First-principles data

Task: estimate the r2SCAN meta-GGA result for Ca6Al2N in I4/mmm, tetragonal.
Answer: volume 27.4 Å³/atom

When ZrFe2 (Fd-3m) is measured, the net moment is 1.15 μB/atom (at 4.2 K, from the saturation magnetisation, on a single crystal).
Q: What does r²SCAN + spin-orbit coupling give for cubic Laves phase ZrFe2?
A: The magnetic polarization J (spin only) is 0.93 T.

Q: What does r2SCAN meta-GGA give for the 121Sb Mössbauer spectrum of FeSnSbO6 in P-31c?
A: The δ(Sb) relative to InSb is 7.86 mm/s, the nuclear quadrupole coupling constant of antimony is -2.10 mm/s, the electric field gradient Vzz at Sb is 4.80 ×10²¹ V/m² and the EFG asymmetry (Sb) is 0.00.

Q: What does r2SCAN meta-GGA give for Y2CoRh in P4/mmm, tetragonal?
A: The ρλ along the worst axis is 83.6 ×10⁻¹⁶ Ω m².

Task: estimate the r2SCAN meta-GGA result for cerium nickel borocarbide in I4/mmm, tetragonal.
Answer: magnitude of CQ(B) 1.09 MHz, highest-frequency B NQR line 0.543 MHz, electric field gradient Vzz at C -1.70 ×10²¹ V/m² and EFG asymmetry (C) 0.00

Q: What does r2SCAN meta-GGA give for VMnCo4Si2 in R-3m, rhombohedral?
A: The bare plasma frequency ωpl is 2.34 eV, the root-mean-square Fermi velocity is 2.31 ×10⁵ m/s, the bulk resistivity × electron mean free path is 22.3 ×10⁻¹⁶ Ω m², the min. plasma freq. is 2.13 eV, the ħω_p (max) is 2.44 eV and the ρ × λ (best axis) is 20.6 ×10⁻¹⁶ Ω m².

Q: What does r²SCAN shifted to the HSE06 gap give for Na2IrCuH6 in P-3m1?
A: The refractive index extrapolated to infinite wavelength is 1.95, the optical permittivity ε_opt is 3.81, the refractive index at a wavelength of 589 nm is 2.03, the long-wavelength Δn is 0.318, the birefringence at a wavelength of 589 nm is 0.396 and the direct absorption onset at α = 1 μm⁻¹ is 2.90 eV.

Q: What does r2SCAN meta-GGA give for La3Au2Sn4 in C2/m?
A: The calculated SOC-corrected band gap is 0.00 eV.

Q: What does r2SCAN meta-GGA give for BaAu7Ge2 in Cmmm?
A: The L* is 72, the CIELAB a* is 7, the b* coordinate in CIELAB colour space is -3 and the chroma in the CIE L*a*b* colour space is 7.

Q: What does r2SCAN meta-GGA give for BaAgIn2 in R-3m?
A: The volume is 31.1 Å³/atom.

Task: estimate the r²SCAN+rVV10 result for C3H2AgN3O2 in P21/c, monoclinic.
Answer: pressure derivative of the band gap -73.8 meV/GPa, calculated dE_g/d ln V 2.04 eV, calculated aV (lowest direct gap) 2.23 eV and B 27.7 GPa

Task: estimate the r2SCAN meta-GGA result for Hf6Rh5Pd in Immm.
Answer: Bader volume averaged over Hf sites 13.5 Å^3, Bader volume averaged over Rh sites 21.4 Å^3 and Bader volume averaged over Pd sites 21.1 Å^3

Task: estimate the r²SCAN+U+rVV10 result for Cs2KMoCl6 in Fm-3m, cubic.
Answer: Bader volume averaged over Cs sites 40.1 Å^3, Bader volume averaged over K sites 18.6 Å^3, Bader volume averaged over Mo sites 13.8 Å^3 and Bader volume averaged over Cl sites 33.0 Å^3

Q: What does HSE06 hybrid DFT give for SrBiGaO5 in C2/c, monoclinic?
A: The calculated band gap is 2.52 eV.

Task: estimate the r²SCAN+U shifted to the HSE06 gap result for NiFe5O8 in C2/m, monoclinic.
Answer: calculated E_onset − Eg 0.56 eV, direct absorption onset at α = 10 μm⁻¹ 1.51 eV, linear absorption coefficient (direct transitions, 589 nm) 0.70 per μm and ideal solar conversion efficiency of a 0.5 micron thick PV cell without phonon-assisted absorption 14.4 %

Q: What does HSE06 hybrid DFT give for C4H10Cl2GaN in P21/c, monoclinic?
A: The calculated minimum direct band gap is 6.18 eV and the calculated SOC-corrected band gap is 6.17 eV.

Task: estimate the r2SCAN meta-GGA result for CaNi2Sb2 in C2/m, monoclinic.
Answer: partial DOS of Ca 3d states at EF per eV and Ca atom 0.27, partial DOS of Ni 3d states at EF per eV and Ni atom 0.57, partial DOS of Sb 5s states at EF per eV and Sb atom 0.035 and partial DOS of Sb 5p states at EF per eV and Sb atom 0.33

Task: estimate the r2SCAN meta-GGA result for YIrGa4Al in P4/mmm.
Answer: ρλ along the worst axis 23.4 ×10⁻¹⁶ Ω m²

Q: What does r2SCAN meta-GGA give for MoPt12Cu3 in P4/mmm, tetragonal?
A: The Mo 4d orbital occupancy per atom is 5.1, the EF-referenced center of mass of the occupied Mo 4d partial DOS is -3.62 eV, the Pt 5d orbital occupancy per atom is 8.9, the EF-referenced center of mass of the occupied Pt 5d partial DOS is -3.62 eV, the Cu 3d orbital occupancy per atom is 9.7 and the EF-referenced center of mass of the occupied Cu 3d partial DOS is -2.27 eV.

Task: estimate the r²SCAN+U result for Ca3Fe4V6O24 in P-1, triclinic.
Answer: Bader volume averaged over Ca sites 12.7 Å^3, Bader volume averaged over Fe sites 7.7 Å^3, Bader volume averaged over V sites 7.5 Å^3 and Bader volume averaged over O sites 15.6 Å^3

Q: What does r²SCAN+rVV10 give for Sr2Sn3Bi3 in P-62m, hexagonal?
A: The EF-referenced center of mass of the occupied Bi 6p partial DOS is -1.99 eV.

Task: estimate the r²SCAN + spin-orbit coupling result for Bi3InTe6 in Cmc21, orthorhombic.
Answer: VB spin splitting 49 meV, spin-splitting energy ΔE (CB) 87 meV and k-linear conduction-band spin-splitting coefficient 2.2 eV Å

Q: What does r2SCAN meta-GGA give for NbW3Mo4 in Pmmm, orthorhombic?
A: The modulus of rigidity is 130 GPa, the E-modulus is 336 GPa, the Poisson's ratio ν is 0.30, the mass per unit volume is 13.4 g/cc, the B is 277 GPa and the universal elastic anisotropy index is 0.20.

Task: estimate the r2SCAN meta-GGA result for Zr5MnSb2 in I4/mcm, tetragonal (remark: metallic, and in good metals electrons carry most of the heat).
Answer: ratio of bulk modulus to shear modulus 1.87, vl 5.14 km/s, transverse sound velocity 2.87 km/s, vm 3.20 km/s, θD 342 K and minimum lattice thermal conductivity 0.78 W/m·K

Task: estimate the r²SCAN+U result for Li3UO4 in I4/mmm, tetragonal.
Answer: modulus of rigidity 69.2 GPa, E-modulus 170 GPa, Poisson's ratio ν 0.23, mass per unit volume 6.41 g/cc, B 100 GPa and universal elastic anisotropy index 0.17

Q: What does r2SCAN meta-GGA give for ScMgSn in P63/mmc, hexagonal?
A: The ε1 at 633 nm is 2.8 and the ε″(633 nm) is 14.

Q: What does r²SCAN+rVV10 give for HgSb4S8 in C2/c, monoclinic?
A: The DOS effective mass m*_DOS (holes) is 1.5 m_0, the valence band effective density of states Nv at 300 K is 4.6e+19 cm^-3 and the splitting of the top two valence bands is 0.00 eV.

Q: What does r²SCAN+rVV10 give for NaAcSiSe4 in P21/m, monoclinic?
A: The average net Bader charge per Na atom is 0.89 e, the average net Bader charge per Ac atom is 2.02 e, the average net Bader charge per Si atom is 2.25 e and the average net Bader charge per Se atom is -1.29 e.

Q: What does r²SCAN+rVV10 give for PbSn4S8 in R-3m, rhombohedral?
A: The shortest Sn–S bond length is 2.61 angstrom and the shortest Pb–S bond length is 2.92 angstrom.

Q: What does r2SCAN meta-GGA give for TiW in P4/nmm?
A: The E_form is 0.01 eV/atom.

Q: What does r²SCAN+rVV10 give for KTlPbS2 in C2/m?
A: The calculated SOC-corrected minimum direct gap is 1.21 eV.

Q: What does r²SCAN+rVV10 give for C6H6N2S in P21/c, monoclinic?
A: The me* is 20.00 m_0.